formula & symmetry & case & method & remark & result & experiment \\
\hline
sillenite-type Bi$_{12}$GeO$_{20}$ & - & - & HSE06+D3 & - & unit cell dimension a 10.036 Å & a = 10.146 Å (cubic, 298 K) \\
KPb$_2$Cl$_5$ & P2$_1$/c & - & RPBE & - & NAC-corrected ω$_{max}$ at Γ 213 cm-1 & - \\
CsCl-type TiFe & - & - & vdW-DF2 & - & total magnetic moment per atom 0.00 Bohr magnetons per atom & - \\
chalcopyrite MgSiP$_2$ & I$\bar{4}$2d & - & BLYP & - & unit cell dimension a 5.768 Å; cell parameter along the c axis 10.546 Å & a = 5.718 Å (chalcopyrite, 298 K) \\
hexagonal CrSi$_2$ & - & - & r²SCAN+rVV10 & - & unit cell dimension a 4.359 Å; cell parameter along the c axis 6.306 Å & a = 4.42, c = 6.35 Å (C40) \\
AgI & F$\bar{4}$3m & on the r2SCAN+rVV10 structure & r²SCAN+rVV10 with independent particles and HSE06's gap & - & high-frequency dielectric constant 4.61 & electronic permittivity 4.9 (zincblende) \\
NaGe$_3$P$_3$ & Pmc2$_1$ & - & optB86b-vdW & - & formation energy per atom -0.19 eV atom⁻¹ & - \\
CaC2-type GdC$_2$ & - & - & vdW-DF2 & - & spin magnetic moment of Gd 6.79 μ_B & - \\
Zn$_2$Te$_3$O$_8$ & C2/c & - & B3LYP & it relaxed far from the starting structure & cell volume per atom 16.7 Å³ per atom & volume 14.82 Å³/atom (diffraction) \\
barite-type KClO$_4$ & - & - & revPBE+D3 & - & high-frequency dielectric constant 2.18 & - \\
AlB2-type TaB$_2$ & - & - & AM05 & - & longitudinal velocity of sound 7.02 km/s; transverse speed of sound 4.19 km/s; Debye temp. 662 K & Debye temperature 452 K (calorimetric, low-temperature heat capacity) \\
Ni$_3$Si & Pm$\bar{3}$m & - & revPBE & - & elastic stiffness constant C$_{33}$ 296 GPa; elastic stiffness constant C$_{44}$ 126 GPa; elastic stiffness constant C$_{66}$ 126 GPa & - \\
Heusler Ni$_2$HfAl & Fm$\bar{3}$m & - & PBE & - & formation energy per atom -0.63 eV atom⁻¹ & formation enthalpy -232.8 kJ/mol (high-temperature direct synthesis calorimetry) \\
claudetite (As$_2$O$_3$) & - & - & optB86b-vdW & - & cell volume per atom 15.6 Å³ per atom & volume 15.41 Å³/atom (diffraction) \\
ZrIr & Pm$\bar{3}$m & - & AM05 & - & cell volume per atom 17.4 Å³ per atom & volume 18.26 Å³/atom (diffraction) \\
LuNi & Pnma & - & r2SCAN & - & formation energy per atom -0.44 eV atom⁻¹ & formation enthalpy -95 kJ/mol, or -0.49 eV per atom (give or take 0.023, by high-temperature direct synthesis calorimetry) \\
ZnTe & - & - & PBE & - & K$_0$ 43 GPa & bulk modulus 51 GPa (zincblende) \\
Na2SO3 & P-3 & - & r2SCAN & - & unit cell dimension a 5.461 Å; cell parameter along the c axis 6.068 Å & a = 5.451, c = 6.152 Å (hexagonal) \\
TlCl & Pm-3m & - & PET-MAD (a learned potential that was trained on r²SCAN), at its own relaxed structure and not DFT's & - & formation energy per atom -1.20 eV atom⁻¹ & formation enthalpy -204 kJ/mol (CsCl type) \\
B2 CsBr & - & - & r2SCAN & - & cell volume per atom 40.6 Å³ per atom & - \\
Ti$_2$AlN & P6$_3$/mmc & - & OFR2 & - & cell volume per atom 12.9 Å³ per atom & - \\
B33 HfPt & - & - & BEEF-vdW, with its ensemble's spread & - & formation energy per atom -1.07 eV atom⁻¹ & formation enthalpy -226 kJ/mol, or -1.171 eV/atom (experimental value quoted from Gachon et al.) \\
NaMnF3 & Pnma & - & r2SCAN & - & spin magnetic moment of Mn 4.22 μ_B & - \\
CsIO$_3$ & R3m & on the r2SCAN structure & an optimally tuned hybrid with spin-orbit coupling & - & calculated E$_g$^dir 5.15 eV & band gap 4.2 eV (powder) \\